{"formula": "CsNaSn2Se5", "sg": "#2", "xc": "r2SCAN+rVV10", "volume per atom [Å3/atom]": 30.9}
{"formula": "CaS2O6", "sg": "#148", "xc": "DFT-r2SCAN", "volume per atom [Å3/atom]": 16.6}
{"formula": "GdPt4In", "sg": "F-43m", "xc": "DFT-r2SCAN", "rigidity modulus [GPa]": 59.1, "elastic modulus (E) [GPa]": 159}
{"formula": "NaCaP", "sg": "#62", "xc": "DFT-r2SCAN", "density [g/cm3]": 2.29, "ΔE vs. competing phases [meV/atom]": 22, "atomization energy per atom [eV per atom]": 3.17}
{"formula": "pyrite-type CdSe2", "sg": "#205", "xc": "DFT-HSE06", "theoretical bandgap [eV]": 1.48}
{"formula": "Cs2NaLuCl6 double perovskite", "sg": "Fm-3m", "xc": "r2SCAN0", "theoretical bandgap [eV]": 8.00}
{"formula": "Rb2O2", "sg": "#71", "xc": "DFT-HSE06", "theoretical bandgap [eV]": 3.47}
{"formula": "Hf2Zr3N", "sg": "#166", "xc": "DFT-r2SCAN", "formation energy per atom [eV per atom]": -0.63}
{"formula": "Lu2Co2AlSi3", "sg": "#8", "xc": "DFT (LDA)", "theoretical bandgap [eV]": 0.00}
{"formula": "Rh2O3(II)-type Fe2O3", "sg": "Pbcn", "measured": "Fe2O3 (hematite, R-3c): shear modulus 95.2 GPa (isotropic polycrystalline average), Young's modulus 200 GPa (approximate)", "xc": "r2SCAN+U", "rigidity modulus [GPa]": 96, "elastic modulus (E) [GPa]": 250}
{"formula": "AgVF7", "sg": "P-1", "xc": "r2SCAN+U", "formation energy per atom [eV per atom]": -2.29}
{"formula": "Li4Ag2Ga", "sg": "#65", "xc": "r2SCAN+rVV10", "formation energy per atom [eV per atom]": -0.15}
{"formula": "BaMgSn", "sg": "P4/nmm", "xc": "DFT-r2SCAN", "density [g/cm3]": 4.67, "ΔE vs. competing phases [meV/atom]": -119, "density of states at the Fermi energy [per eV per atom]": 0.08}
{"formula": "AgCuHgI4", "sg": "#82", "xc": "r2SCAN+rVV10", "formation energy per atom [eV per atom]": -0.27}
{"formula": "Sr3CaSiI4", "sg": "C2/m", "xc": "HSE06, on r2SCAN+rVV10's cells", "dE_g/dP (HSE06) [meV per GPa]": -203, "HSE06 band gap volume deformation potential [eV]": 3.64}
{"formula": "V3O2N", "sg": "#123", "xc": "DFT-PBE", "net magnetization [Bohr magnetons per atom]": 0.00}
{"formula": "Rb2ZnCo2Se4", "sg": "P42/nnm", "xc": "DFT-r2SCAN", "maximum altermagnetic spin splitting [eV]": 0.52, "mean altermagnetic spin-splitting energy ⟨ΔE⟩ [eV]": 0.069, "energy by which the lowest altermagnetic ordering is favored over its best non-AM competitor [meV per magnetic atom]": 0.6}
{"formula": "K2CaH4", "sg": "#139", "xc": "DFT-HSE06", "theoretical bandgap [eV]": 4.56}
{"formula": "Lu3Ru9Ge2B4", "sg": "#191", "xc": "DFT-r2SCAN", "formation energy per atom [eV per atom]": -0.49}
{"formula": "ZrVCo4Ga2", "sg": "#123", "xc": "DFT-r2SCAN", "density [g/cm3]": 8.35, "ΔE vs. competing phases [meV/atom]": 6, "atomization energy per atom [eV per atom]": 4.74, "density of states at the Fermi energy [per eV per atom]": 0.23}
{"formula": "NaBiSnS4", "sg": "#91", "xc": "DFT-r2SCAN", "net magnetization [Bohr magnetons per atom]": 0.00}
{"formula": "Al2Ta6O11", "sg": "#164", "xc": "DFT-r2SCAN", "rigidity modulus [GPa]": 108, "elastic modulus (E) [GPa]": 279}
{"formula": "zincblende CrS", "xc": "DFT-r2SCAN", "remark": "the magnetic order is undecided", "net magnetization [Bohr magnetons per atom]": 0.00}
{"formula": "YAcS3", "sg": "#63", "xc": "DFT-r2SCAN", "volume per atom [Å3/atom]": 25.8}
{"formula": "RbFeS2", "sg": "#15", "measured": "ordered moment 1.83 μB (for Fe, ordered moment quoted from Bronger and co-workers)", "xc": "DFT-r2SCAN", "largest atomic magnetic moment [μB]": 3.27, "spontaneous magnetization [T]": 0.00, "energy of the lowest non-ferromagnetic order relative to the ferromagnetic state [meV per magnetic atom]": -587.7}
{"formula": "Ca2Ir2B", "sg": "#15", "xc": "DFT-r2SCAN", "density [g/cm3]": 8.76, "atomization energy per atom [eV per atom]": 5.41, "density of states at the Fermi energy [per eV per atom]": 0.251}
{"formula": "LiNiF3", "sg": "#1", "xc": "r2SCAN+rVV10", "spontaneous magnetization [T]": 0.23, "energy of the lowest non-ferromagnetic order relative to the ferromagnetic state [meV per magnetic atom]": -15}
{"formula": "ZrMn2Fe4Ga6", "sg": "Immm", "xc": "DFT-r2SCAN", "largest atomic magnetic moment [μB]": 2.88, "spontaneous magnetization [T]": 0.84, "spin polarization ratio at the Fermi energy (absolute value) [%]": 24, "energy of the lowest non-ferromagnetic order relative to the ferromagnetic state [meV per magnetic atom]": 41}
{"formula": "Na2LuAuCl6", "sg": "#14", "xc": "DFT-r2SCAN", "net magnetization [Bohr magnetons per atom]": 0.00}
{"formula": "PtAl3", "sg": "#223", "xc": "DFT-PBE", "net magnetization [Bohr magnetons per atom]": 0.00}
{"formula": "Li4BeN2", "sg": "R-3m", "xc": "DFT-HSE06", "theoretical bandgap [eV]": 3.05}
{"formula": "Na3Pt2AuPb3", "sg": "#189", "case": "without spin polarization", "xc": "DFT-r2SCAN", "K0 [GPa]": 51}